PBEsol0 run on CdCaAsCl (No. 187) finished: calculated E_gap = 1.37 eV
PBE run on SrCaZr2O6 (P4/mmm) finished: calculated E_gap = 3.32 eV
GW (G0W0 from PBE) run on cubic Li3Bi (Fm-3m), -2.25% uniaxial strain along [111] finished: calculated E_gap = 0.90 eV [experimental value: unstrained Li3Bi (Fm-3m): band gap = 0.7 eV (thermal gap)]
vdW-DF-cx run on rock-salt tantalum monocarbide (No. 225) finished: compression modulus = 341 GPa [experimental value: bulk modulus = 283 GPa (rock salt, single crystal, from measured single-crystal elastic constants)]
HSE06 run on Al₂NP (No. 156), ε_biax = +2.4% in the (0001) plane finished: calculated min. direct gap = 0.395 eV
PBEsol run on Chevrel-phase Mo₆LiSe₈, ε_biax = -3% in the (0001) plane finished: average volume per atom = 18.9 Å^3/atom
PBEsol run on yttrium orthoaluminate (No. 155) finished: calculated min. direct gap = 4.264 eV
AM05 run on L10 iron palladium (No. 123) finished: net spin moment = 1.62 μ_B/atom [experimental value: Fe0.5Pd0.5 (alloy, Fm-3m): saturation moment per atom = 1.604 μB]
PBE run on silicon carbide (No. 156), ε_biax = -3% in the (101̄0) plane finished: effective mass of electrons = 0.36 m₀ [experimental value: unstrained SiC (phase not stated): electron mass = 0.6 m_e]
PET-MAD-S 1.6 (machine-learned potential) run on In₂YN₃ (No. 164) finished: ΔHf = -0.65 eV atom⁻¹
PBE+U run on VLiK₃O₄ (No. 15) finished: average volume per atom = 16.8 Å^3/atom
LDA run on Sn₃S₄Se₂ (No. 156), ε_biax = +1.2% in the (0001) plane (remark: doubtful: it includes the strain energy of another functional's geometry) finished: energy relative to the unstrained structure = 6.315 meV per atom
LDA run on luzonite-type GaIn₃As₄ (No. 215) (remark: doubtful) finished: lowest ω_opt(Γ) (< 0 if imaginary) = 50.44 1/cm
MACE-MPA-0 (machine-learned potential) run on Al₃Ga₂InAs₆ (No. 157) finished: elastic constant C44 = 24.02 GPa, VRH Poisson's ratio = 0.307, empirical Vickers hardness estimate = 4.539 GPa, polycrystalline longitudinal sound velocity = 4.935 km s⁻¹, polycrystalline shear wave velocity = 2.604 km s⁻¹, elastic-constant Debye temperature TD = 298.5 K
r²SCAN run on Zr₃Hf₂O₁₀ (No. 139), ε_biax = -1.5% in the (001) plane finished: effective mass of electrons = 0.85 m₀
PBE run on beta-tridymite silicon dioxide finished: effective mass of electrons = 0.59 m₀ [experimental value: SiO2 (amorphous): electron mass = 0.5 m_e (film, tunnelling effective mass, thermally grown thin oxide, Fowler-Nordheim tunnelling)]